- Ta₃C (tantalum carbide) (space group Cmcm, no. 63): PET-OMat-S (machine-learned potential) incompressibility 235 GPa
- SrMnBi₂ intermetallic (space group I4̄m2, no. 119), at 6 GPa: rVV10 max. atomic spin moment m_s 3.433 μ_B [expt.: SrMnBi2 (I4/mmm) at ambient pressure: ordered moment = 3.75 μB (single crystal, for Mn, 10 K, single-crystal neutron diffraction)]